Computed values

With PBEsol, we obtain for LiSr2Ge3 [Pnnm] (uniaxially strained by -2% along [010]) an average volume per atom of 24.2 A^3/atom.

Calculations on monoclinic BaBiO3 [C2/m] (biaxially strained by +1.5% in the (001) plane, cell otherwise fixed) with PBEsol yield a mean density of states in a window of roughly ±0.2 eV centred on EF of 0.039 states/eV per atom, an E_strained − E_unstrained of 5.083 meV/atom and a mean in-plane stress σ∥ (positive = tensile) of 3.560 GPa.

With PBE, we obtain for Sn5Si7 [P3m1] (+1.6% biaxial strain in the (10-10) plane) a lattice constant c of 21.14 Å, a calculated density of 4.045 g/cc, a mean nearest-neighbour distance of 2.517 Å, a minimum first-shell distance around Sn of 2.595 Å, a distance from tin to the furthest atom in its first coordination sphere of 2.906 Å and a (10-10) out-of-plane strain of -1.214 %.

With PBEsol, we obtain for Ru6GeSn [R-3m] a ΔHf of 0.17 eV per atom.

Calculations on rutile GeO2 (uniaxially strained by +0.8% along [100]) with PBEsol (remark: without LO-TO splitting) yield a highest phonon wavenumber at q = 0 (without LO–TO splitting) of 824 cm⁻¹. Measurements on unstrained GeO2 (rutile-type, P42/mnm) find a highest zone-centre phonon of 873 cm⁻¹ (300 K, micro-Raman spectroscopy).

With PBEsol, we obtain for Cu3In2GaSe6 [P-4m2] (biaxially strained by -1% in the (001) plane) an E_strained − E_unstrained of 1.098 meV/atom and a mean in-plane stress σ∥ (positive = tensile) of -0.717 GPa.

With PBEsol, we obtain for wurtzite InSb a lattice parameter a of 4.598 Å, a lattice constant c of 7.566 Å, a calculated density of 5.671 g/cc and a mean nearest-neighbour distance of 2.821 Å. Measurements on InSb (F-43m) find a density of 5.78 g/cm³ (300 K). Measurements on InSb (P63mc) find a = 4.571, c = 7.522 Å (nanostructure, X-ray diffraction).

Calculations on Al4P2AsSb [Pmm2] with PBE+D3(BJ)+SOC yield a theoretical energy gap of 0.59 eV.

Calculations on rutile-type VF2 (biaxially strained by +1% in the (001) plane, cell otherwise fixed) with PBE+U yield an electron band mass of 0.54 m_0.

With SevenNet-0+D3(BJ) (machine-learned potential), we obtain for NaLi3H4 [Pmmm] an average volume per atom of 8.6 A^3/atom.

Calculations on HfMoN2 [Pmm2] (with the lattice vectors of WMoN2) with PBEsol yield a mean density of states in a window of roughly ±0.2 eV centred on EF of 0.073 states/eV per atom.

With r²SCAN+rVV10, we obtain for Mo2Se3Te [P3m1] a theoretical energy gap of 0.43 eV. Experimentally, Mo2Se3Te (alloy, P63/mmc) has an optical gap of 1.42 eV (1 layer, photoluminescence peak).

Calculations on ReSTe [P-6m2] with vdW-DF-C09 yield a mean density of states in a window of roughly ±0.2 eV centred on EF of 0.842 states/eV per atom.

With r2SCAN, we obtain for rock-salt VN [Fm-3m] an average volume per atom of 8.7 A^3/atom. As measured, it has a volume of 8.79 Å³/atom (diffraction).

Calculations on cubic double perovskite Ba2FeMoO6 with HSE06 (remark: doubtful) yield a theoretical energy gap of 0.00 eV.

With MEAM (force field), we obtain for austenite (Fe) (remark: not the ground state) a Debye temperature ΘD from the average sound velocity of 345.0 K. When Fe (α, Im-3m) is measured, the Debye temperature is 470 K.

With PBE, we obtain for PbHg3Se2Te2 [R3m] a calculated density of 9.031 g/cc, a mean nearest-neighbour distance of 2.993 Å, a lattice parameter a of 4.295 Å, a lattice constant c of 42.20 Å and a ⟨d⟩ from the Hg site to its 6 NNs of 3.012 Å.

With r2SCAN, we obtain for Ag2In2IClBr2 [P4mm] an average volume per atom of 35.3 A^3/atom.

With PBE, we obtain for MgTiO3 [P4mm] (remark: doubtful) a hole effective mass mh* harmonically averaged over directions of 1.425 m_0.

Calculations on NbSSe [P-6m2] (ordered, space group P-6m2, 5% unlike pairs) with PBE+D3(BJ) yield a ΔHf of -1.03 eV per atom.

With PBE, we obtain for Gd2CuO4 [I4/mmm] a lattice parameter a of 3.912 Å, a lattice constant c of 11.97 Å, a calculated density of 8.011 g/cc, a mean nearest-neighbour distance of 2.146 Å, a minimum first-shell distance around Cu of 1.956 Å and a distance from copper to the furthest atom in its first coordination sphere of 1.956 Å. Measurements on it find a = 3.89, c = 11.85 Å (tetragonal).

Calculations on HfZrTi2S8 [Cmm2] (biaxially strained by +2% in the (001) plane, cell otherwise fixed) with PBE yield a hole effective mass mh* harmonically averaged over directions of 0.288 m_0, an E_strained − E_unstrained of 8.288 meV/atom and a mean in-plane stress σ∥ (positive = tensile) of 3.064 GPa.

Calculations on Ge4SSe2Te [Pm] with HSE06@PBE yield a theoretical direct band gap of 1.059 eV.

With LDA, we obtain for GeSi9 [I-4] (remark: doubtful: it includes the strain energy of another functional's geometry) a ΔHf of 0.01 eV per atom.